Computed values

[DFT-PBEsol] orthorhombic VPtNi (space group Pmmm, #47), (001) in-plane biaxial strain of +1.5%: volume per atom = 12.9 Å³ per atom
[DFT-PBE] monoclinic Y4PO4Cl (space group P2/m, #10): average electron effective mass = 0.73 m0
[DFT-PBEsol] cubic Au2NiSn (space group F-43m, #216): volume per atom = 16.6 Å³ per atom
[TPSS] monoclinic VPtS4 (space group P2/m, #10), at p = 6 GPa: average DOS within approximately ±0.2 eV of the Fermi level = 0.428 states/eV per atom, degree of spin polarisation around E_F = 71.24 %, maximum spin magnetic moment on a single atom = 1.178 μB
[MACE-MPA-0 (machine-learned potential)] rhombohedral Sc4Al3N7 (space group R3m, #160): B_0 = 220 GPa
[rSCAN] Zr2InC MAX phase (remark: doubtful: the average over energy may be far from the value at the Fermi level itself, and can even change the other way): average DOS within approximately ±0.2 eV of the Fermi level = 0.267 states/eV per atom
[DFT-PBEsol] monoclinic Li2CoGeO4 (space group P2/m, #10): formation energy from the elements = -1.66 eV/atom
[DFT (LDA)] rhombohedral SbNbC2 (space group R3m, #160): lowest Γ-point phonon frequency excluding acoustic modes (imaginary reported as negative) = 76.29 cm^-1
[vdW-DF] monoclinic Cu3BrI2 (space group Cm, #8), Cm-ordered: volume per atom = 28.4 Å³ per atom
[DFT-PBE] tetragonal CaRuO2Se (space group P4/mmm, #123): formation energy from the elements = -1.18 eV/atom
[DFT-PBEsol] BaZrSn2O7 (space group Imma), on the lattice of BaZrGe2O7: computed minimum direct band gap = 2.869 eV
[vdW-DF-cx] hexagonal VNbSe4 (space group P-6m2, #187), +1.6% biaxial (0001) strain at constant perpendicular cell length: average DOS within approximately ±0.2 eV of the Fermi level = 0.594 states/eV per atom, degree of spin polarisation around E_F = -10.09 %, maximum spin magnetic moment on a single atom = 0.921 μB
[vdW-DF-C09] MgGeN2 (space group R-3m), -1% biaxial strain in the (0001) plane: volume per atom = 9.6 Å³ per atom
[DFT-HSE06] Ba2SnTiO6 (space group P4/mmm), -2% biaxial strain in the (001) plane: computed band-gap energy = 3.24 eV
[DFT-PBE] tetragonal BaSrTi2O6 (space group P4mm, #99), (001) in-plane biaxial strain of +0.8%: cell length a = 5.655 Å, c = 4.034 Å, mass per unit volume = 5.364 g/cc, average distance from each atom to its closest neighbor = 2.091 Å, min. O–1NN distance = 1.843 Å, distance from oxygen to the furthest atom in its first coordination sphere = 2.005 Å
[DFT-r2SCAN] orthorhombic In5AlAs4N2 (space group Pmm2, #25): average DOS within approximately ±0.4 eV of the Fermi level = 0.045 states/eV per atom
[HSE06@PBE] monoclinic Sn2GeSi3N8 (space group Pm, #6): computed band-gap energy = 3.17 eV
[DFT (LDA)] monoclinic GeSiO4 (space group C2, #5): computed band-gap energy = 4.36 eV
[MACE-MPA-0 (machine-learned potential)] trigonal CdCo5O6 (space group P3m1, #156), at p = 8 GPa: volume per atom = 12.4 Å³ per atom
[DFT-PBE] Pb6S3SeTe2 (space group P2/m), +3% biaxial strain in the (001) plane, other dimensions held: E_strained − E_unstrained = 16.45 meV atom⁻¹, half-trace of the in-plane stress tensor (compression negative) = 2.678 GPa
[RPBE] rhombohedral MgZnSe2 (space group R3m, #160): lowest Γ-point phonon frequency excluding acoustic modes (imaginary reported as negative) = 61.95 cm^-1
[SevenNet-0 (machine-learned potential)] Ti2CrN3 (space group P-3m1), +3% uniaxial strain along [0001]: volume per atom = 9.7 Å³ per atom
[PET-OMat-S (machine-learned potential)] rhombohedral LiNiPO4 (space group R-3, #148): volume per atom = 11.3 Å³ per atom; vs expt.: LiNiPO4 (Pnma): volume 9.81 Å³/atom (diffraction)
[DFT-PBEsol] Ca2ZnMoO6 (space group I4/m): static dielectric constant ε_0 = 105.3